Calculated properties

When CdHg3S3Te (R3m) is calculated with N12, the K_0 is 50 GPa. When Be3CdS3Se (Amm2) is calculated with PET-MAD-S 1.6 (machine-learned potential), the K_0 is 77 GPa. We ran PET-OMat-S (machine-learned potential) on BBi2Pd6 (Fm-3m) and found that its K_0 is 117 GPa. We ran GGA-PBEsol on IrAsF6 (R-3) and found that its K_0 is 30 GPa. We ran MACE-MPA-0 (machine-learned potential) on AsHfMn2P (P4/nmm) and found that its K_0 is 129 GPa. When SbVZr2 (P4/mmm) is calculated with PET-OMat-S (machine-learned potential), the K_0 is 110 GPa. We ran r²SCAN on BeGa2SiN4 (I-42m) and found that its K_0 is 213 GPa. We ran rVV10 on C6H6Se4 (P21) and found that its K_0 is 13 GPa. We ran Stillinger-Weber (force field) on Hg3Se2Te3Zn2 (Imm2) and found that its K_0 is 49 GPa. When B2FeTi (P21/c) is calculated with PET-OMat-S (machine-learned potential), the K_0 is 208 GPa. We ran r²SCAN on Ag4Li (Immm) and found that its K_0 is 80 GPa. When NbZn2Al (P4/mmm) is calculated with r²SCAN, the K_0 is 136 GPa. When CoNi2Zn (P4/mmm) is calculated with GGA-PBEsol, the K_0 is 195 GPa. When Co4Ni3Ga (I4/mmm) is calculated with MACE-MPA-0 (machine-learned potential), the K_0 is 190 GPa. When NiTe4Y5 (I4/m) is calculated with GGA-PBEsol, the K_0 is 63 GPa. When Al4MgSr (F-43m) is calculated with r²SCAN, the K_0 is 57 GPa. When Mo4CuGeC2 (P-6m2) (on the lattice of Mo4AuGeC2) is calculated with GGA-PBEsol, the K_0 is 174 GPa. We ran PET-OMat-S+D3(BJ) (machine-learned potential) on δ-GaSe (P63mc) and found that its K_0 is 31 GPa. Measurements on GaSe (P-6m2) find a bulk modulus of 28.6 GPa (the Reuss average, which is a lower bound, from measured elastic constants). We ran PET-OMat-S (machine-learned potential) on Al5Ni2Pt (I4/mmm) and found that its K_0 is 143 GPa. We ran r²SCAN on CdLi2S2SiTe2 (C2) and found that its K_0 is 37 GPa. We ran r²SCAN on AuRhSe2 (P63/mmc) and found that its K_0 is 95 GPa. We ran MACE-MPA-0 (machine-learned potential) on AlLa2O6Ru (R-3) and found that its K_0 is 175 GPa. When Cd3MgO (Pm-3m) is calculated with GGA-PBEsol, the K_0 is 66 GPa. We ran GGA-PBEsol on GeMn2W (P4/mmm) and found that its K_0 is 269 GPa. We ran SevenNet-l3i5 (machine-learned potential) on Ag12In3Ni (P4/mmm) and found that its K_0 is 87 GPa. We ran PET-OMat-S (machine-learned potential) on Ga2Mn5Si (I4/mmm) and found that its K_0 is 140 GPa. We ran LDA on CoCr3 (Pm-3n) (remark: doubtful) and found that its K_0 is 299 GPa. We ran SevenNet-0+D3(BJ) (machine-learned potential) on BrCs2F3Pd (Amm2) and found that its K_0 is 18 GPa. We ran HSE on CdN2W (P63/mmc) and found that its K_0 is 246 GPa. When NiOSr3 (Pm-3m) is calculated with GGA-PBEsol, the K_0 is 45 GPa. We ran LDA on NbSe2 (Pa-3) and found that its K_0 is 118 GPa. When NbSe2 (P63/mmc) is measured, the bulk modulus is 41 GPa. When Cs3KRb2Se6 (Imm2) is calculated with SevenNet-l3i5 (machine-learned potential), the K_0 is 8 GPa.